First-principles data

Crystal; Symmetry; System; Theory; Remark; Formation enthalpy [eV atom⁻¹]; measured
Mo2Re2S5Te3; Pm, no. 6; -; LDA; doubtful: it includes the strain energy of another functional's geometry; -0.51; -
Ga4AlAs4Sb; R3m, no. 160; -; r2SCAN+rVV10; -; -0.40; -
BaSnNb2O8; C2/m, no. 12; -; HSE06; -; -2.55; -
Hf4CN; I41md, no. 109; -; PET-MAD-S 1.6 (machine-learned potential); -; -1.07; -
BaCa7Pb16; Pm, no. 6; -; r2SCAN; -; -0.45; -
IrAl3; Pnma, no. 62; -; LDA; doubtful: it includes the strain energy of another functional's geometry; -0.68; -
WMoSe2Te2; Cm, no. 8; nanosheet, layer count 1; LDA; doubtful: it includes the strain energy of another functional's geometry; -0.38; -
ScGe3; P63/mmc, no. 194; -; HSE06; doubtful: it includes the strain energy of another functional's geometry; -0.22; -
Ca6SnSiNF; F-43m, no. 216; -; r2SCAN; -; -1.34; -
gadolinium niobate (GdNbO4); P2/c, no. 13; -; SevenNet-l3i5 (machine-learned potential); -; -3.07; -
Mg5Pd4In4; I4/m, no. 87; -; vdW-DF2; doubtful: it includes the strain energy of another functional's geometry; -0.33; -
BaRuO4; P21/c, no. 14; -; PBEsol; -; -1.65; -
CaPtSiGe2; I4mm, no. 107; -; PET-MAD-S 1.6 (machine-learned potential); -; -0.61; -
fischesserite (Ag3AuSe2); -; -; optB88-vdW; doubtful: it includes the strain energy of another functional's geometry; -0.07; formation enthalpy -77 kJ/mol (at 298 K, by galvanic cell measurements)
In2AlGaNAs3; Aem2, no. 39; -; r2SCAN; -; -0.37; -
Sb2H8IBr; P4mm, no. 99; -; r2SCAN+D3(BJ); -; 0.07; -